PET-MAD-S 1.6 (machine-learned potential) predicts that Sc2SbSe in Pmmn, no. 59 has a lowest optical-branch frequency at the BZ center (negative for an imaginary mode) of 74.36 cm-1. r²SCAN gives a V_Al (q = 0) center (site 4 of 4) in Al8Mg3Ca in P3m1, no. 156 (36 atoms per supercell, pure elements as reference) a formation energy E_f of 0.6 eV. r²SCAN predicts that a Zr_Hf (q = 0) center (next to 3 C and 3 N) in Zr3Hf3CN3 in Cm, no. 8 (calculated in a cell of 30 atoms) has an average outward displacement of the defect's nearest neighbors of 0.022 Å and a largest host-atom relaxation distance of 0.027 Å. r²SCAN gives V2SrBa2O8 in R-3m, no. 166 a hole eff. mass (directional harmonic avg.) of 2.549 m₀ and an enthalpy of mixing ΔH_mix from the R-3m end members Ba3V2O8 and Sr3V2O8 of 15.59 meV per atom. optB88-vdW gives the NbRbS3(010) surface in Cmc21, no. 36 (6.1 Å thick film) an EA of 4.3 eV. r²SCAN gives a V_Ge (q = 0) center in Sr3GeSe4 in Pmn21, no. 31 (32 atoms per supercell, pure elements as reference) (remark: doubtful: the cell, or its vacuum, may be too small for this result) a formation energy E_f of 1.2 eV. PBEsol gives a V_Se (q = 0) center (next to 3 Ca, 2 Mn and 1 Sn) in SnMnCa2Se4 in P2/m, no. 10 (32 atoms per supercell, pure elements as reference) a formation energy E_f of 3.4 eV. HSE06 gives the strontium trisulfide(010) surface in Aea2, no. 41 (12.1 Å thick film) an ionization energy of 5.5 eV. PBEsol predicts that the (010) surface of Ir2Al8Ge in C2/m (21.4 Å film) has a D(E) averaged from about 0.2 eV below to about 0.2 eV above E_F of 0.300 states/eV per atom. HSE06 gives a neutral Mo vacancy in MoSn2 in I4/mcm (24-atom cell) a D(E) averaged from about 0.4 eV below to about 0.4 eV above E_F of 0.443 states/eV per atom. PBEsol gives Co6Ti5Sc in Immm, no. 71 a net magnetic moment μ of 0.3 μB/atom. SevenNet-0 (machine-learned potential) predicts that NiCu3AuZr in R3m, no. 160 has a VRH shear modulus G of 40.73 GPa, an E_Hill of 111.8 GPa, a maximum phonon frequency at Γ (simulation cell) of 320.5 cm-1, an enthalpy of mixing ΔH_mix from the F-43m end members ZrAuCu4 and ZrAuNi4 of -14.94 meV per atom, a Poisson's ratio (Voigt–Reuss–Hill average) of 0.372 and a longitudinal sound velocity v_l (polycrystalline) of 4.340 km/s. r²SCAN+SOC gives a neutral Mo-on-W antisite in WMo3 in Pm-3n (32-atom cell) a D(E) averaged from about 0.4 eV below to about 0.4 eV above E_F of 0.551 states/eV per atom. r²SCAN predicts that a Ce_Ba center in MoBaO3 in R-3m, no. 166 (1-in-7 replacement) has a substitutional energy of 0.7 eV. r²SCAN predicts that a Fe_Te center (site 1 of 5) in Ga7Te10 in R32, no. 155 (1-in-20 replacement) has a total spin moment m_s of the cell of 1.999 Bohr magnetons and a maximum spin magnetic moment on a single atom of 2.423 Bohr magnetons. N12 gives a neutral Li interstitial in BSF in Amm2 (24-atom cell, from the pure elements) (remark: doubtful: it includes the strain energy of another functional's geometry) a formation energy E_f of -0.3 eV. PBEsol gives the In4CuAu(101) surface in P4/mmm, no. 123 (11.1 Å thick film) a surface energy σ of 0.8 J m-2. PBEsol gives Ta3B2 in P4/mbm, no. 127 a D(E) averaged from about 0.4 eV below to about 0.4 eV above E_F of 0.284 states/eV per atom. r²SCAN gives the Co2Fe2Mn3(11-20) surface in R3m, no. 160 (3.6 Å thick film) a D(E) averaged from about 0.2 eV below to about 0.2 eV above E_F of 0.660 states/eV per atom, a spin polarisation of the electronic states near the Fermi level of -52.87 % and a maximum spin magnetic moment on a single atom of 3.892 Bohr magnetons. PBEsol predicts that InZnLaMg in F-43m, no. 216 has a lowest optical-branch frequency at the BZ center (negative for an imaginary mode) of 103.9 cm-1. GAM gives Y2FePt3Ge4 in P-4m2 a D(E) averaged from about 0.4 eV below to about 0.4 eV above E_F of 0.557 states/eV per atom. PET-MAD-S 1.6 (machine-learned potential) gives the (11-20) surface of Ca3N2 in P-3m1 (5.8 Å film) a surface energy σ of 1.3 J m-2. LDA predicts that Ga6In3As8Te in Cm, no. 8 (close dopant pair) (remark: doubtful: it includes the strain energy of another functional's geometry) has a pair association energy (negative favors association) of 0.260 eV. r²SCAN+rVV10 predicts that a Pt_Ir center in IrCrTi2 in P4/mmm, no. 123 (1-in-8 replacement) (remark: doubtful: the cells may be in different spin or electronic states, so their differences needn't come from the stated change) has a substitutional energy of -0.9 eV. r²SCAN gives the ordered In0.4Ga0.4Al0.2N(100) surface in C2, no. 5 (14.8 Å thick film) an average nearest-neighbor distance of 1.945 Å, a vertical distance between the film's topmost and bottommost nuclei of 13.94 Å and a shortest interatomic distance d_min of 1.804 Å. PET-OMat-S (machine-learned potential) gives Cd substituting for Mg in zinc-blende MgSe in F-43m (1 in 27) a substitutional energy of 1.3 eV. rVV10 gives a neutral H interstitial in Sr2SnI6 in R-3m (36-atom cell) (remark: doubtful) a calculated maximum bandgap in the neighbourhood of the Fermi energy of 0.744 eV. r²SCAN predicts that a V_Sr (q = 0) center (next to 2 Ag, 2 Ge and 8 Si) in AgSr2GeSi2 in Fmmm, no. 69 (calculated in a cell of 24 atoms) has an average outward displacement of the defect's nearest neighbors of 0.007 Å and a largest host-atom relaxation distance of 0.055 Å. r²SCAN+SOC gives Zn5Au in P-62m, no. 189 a D(E) averaged from about 0.2 eV below to about 0.2 eV above E_F of 0.153 states/eV per atom. r²SCAN gives tantalum disulfide in P42/mnm, no. 136 an average volume per atom of 20 Å³ per atom. Experimentally, TaS2 (Fmm2) has a volume of 35.06 Å³/atom (diffraction). PBEsol predicts that Co5V2Ta in I4/mmm, no. 139 has a bulk modulus of 260 GPa. EV93 predicts that Ga3Al4B3P8As2 in Cm, no. 8 has a calculated band gap of 0.9 eV.